Calculated properties

With HISS+SOC, we obtain for barium gold phosphide (Ba2AuP) (space group Fm-3m, no. 225) (-1.5% biaxial strain parallel to (111)) a calculated direct gap Eg,dir of 1.332 eV.
Calculations on beryllium magnesium tin arsenide (BeMgSn2As4) (space group I-4, no. 82) with DFT (PBEsol) yield a calculated direct gap Eg,dir of 0.475 eV.
With BEEF-vdW, we obtain for zirconium tin sulfide (ZrSn2S6) (space group C2/m, no. 12) a formation energy per atom of -0.80 eV per atom.
With DFT (PBEsol), we obtain for SiO2 (space group P6322) (+0.8% uniaxial strain along [0001]) a calculated energy band gap of 5.51 eV. In the lab, unstrained SiO2 (phase not stated) shows a band gap of 9.0 eV (300 K).
With HSE06 hybrid DFT, we obtain for strontium lead tin oxide (Sr2PbSnO6) (space group P21/c, no. 14) a formation energy per atom of -1.98 eV per atom.
With DFT-LDA, we obtain for ZrN (space group P-62m) a lowest zone-center optical phonon frequency (negative if imaginary) of 151.6 cm^-1.
With SevenNet-l3i5 (machine-learned potential), we obtain for A15 IrTi3 (space group Pm-3n, no. 223) (+3.6% biaxial strain parallel to (001)) a strain energy per atom of 19.34 meV atom⁻¹ and a mean in-plane stress σ∥ (positive = tensile) of 5.586 GPa.
Calculations on magnesium zinc sulfide (MgZn3S4) (space group P-43m, no. 215) (-3% biaxial strain parallel to (001)) with GW (G₀W₀@r²SCAN) yield a calculated energy band gap of 3.94 eV. When Zn0.75Mg0.25S (alloy, P63mc) is measured, the band gap is 3.95 eV (film, 300 K, optical transmission).
With r2SCAN meta-GGA, we obtain for GeO8Si3 (space group P-4, no. 81) a mean high-frequency relative permittivity of 2.266, a zero-frequency electronic refractive index (directional average) of 1.505 and a refractive index difference ne − no of 0.009.
Calculations on AgCaClTe (space group R-3m, no. 166) with DFT-LDA yield a me* of 0.25 m_e.
With r2SCAN meta-GGA, we obtain for vanadium oxide (V3O4) (space group I4/mmm, no. 139) (in the unit cell of Ti3O4) a calculated energy band gap of 0.00 eV.
With SevenNet-l3i5 (machine-learned potential), we obtain for full-Heusler AlCo2Fe a lowest zone-center optical phonon frequency (negative if imaginary) of 187.6 cm^-1.